At the G0W0 with spin-orbit coupling level, BiIrS (P213) shows a theoretical band gap of 1.10 eV.
According to HSE06 hybrid DFT, Ac3AlSe6 (Cmc21) has a theoretical band gap of 2.86 eV.
At the HSE06 with spin-orbit coupling level, the calcium bismuth selenide CaBi₂Se₄ (R-3m) shows a theoretical band gap of 0.56 eV.
At the DD-RSH-CAM with spin-orbit coupling level, the hafnium sulfide HfS₃ (P2₁/m) shows a theoretical band gap of 2.24 eV. As measured, it has a band gap of 2.45 eV (monoclinic P2_1/m, single crystal, UV-VIS absorption).
At the r2SCAN meta-GGA level, WTi₄Ge₅Sb₅ (Fmmm) shows a theoretical band gap of 0.00 eV.
At the HSE06 hybrid DFT level, the rubidium vanadium nitride RbVN₂ (C2/c) shows a theoretical band gap of 2.01 eV.
At the HSE06 hybrid DFT level, Ca3MgCdO5 (P3m1) shows a theoretical band gap of 2.82 eV.
At the HSE06 hybrid DFT level, karrooite (Ti₂MgO₅) (Cmcm) shows a theoretical band gap of 4.54 eV. In the lab, Ti2MgO5 (Cmcm) shows a band gap of 3.4 eV (pseudobrookite).
According to r²SCAN+rVV10, SrPbS2 (R-3m) has a theoretical band gap of 2.12 eV.
According to HSE06 hybrid DFT, TiGeO₄ (Cmmm) has a theoretical band gap of 2.91 eV.
At the HSE06 hybrid DFT level, Mn2FeVN4 (P4/mmm) shows a theoretical band gap of 0.00 eV.
At the r²SCANh level, NiTeO₃ (P6₃) shows a theoretical band gap of 4.20 eV.
At the HSE06 hybrid DFT level, Ba₃CaBe₄C₂N₈ (P4/nbm) shows a theoretical band gap of 3.11 eV.
According to HSE06 hybrid DFT, the gadolinium copper oxide GdCuO₂ (R-3m) has a theoretical band gap of 3.91 eV.
At the HSE06 hybrid DFT level, Ba2ZnTeF4 (Amm2) shows a theoretical band gap of 3.33 eV.
At the HSE06 hybrid DFT level, the calcium mercury oxide CaHg₂O₂ (Cmc2₁) shows a theoretical band gap of 2.38 eV.